Simulation summary

Au2In3 in P6_3/mmc / r2SCAN meta-GGA / DOS near E_F (about ±0.2 eV): 0.349 states/eV per atom
CdI2 in P-3m1, Zn substituting for Cd (site 3 of 3), 1 in 12 / HSE06+D3(BJ) / calculated largest gap near E_F: 3.156 eV / calculated gap between the highest occupied and lowest unoccupied levels: 3.156 eV; vs experiment: CdI2 (4-layer polytype, P-3m1): band gap 3.1 eV (film, 150 nm, 295 K, optical absorption)
Mg2Pt4AlSi3 in P-4m2, neutral Al_Mg defect, 40-atom supercell, referenced to the pure elements / DFT (PBEsol) / ΔE_f: 0.96 eV
Ba2Ti2O5 in P4/mmm, neutral Ba_Ti defect, supercell of 36 atoms / DFT (PBEsol) / DOS near E_F (about ±0.4 eV): 0.332 states/eV per atom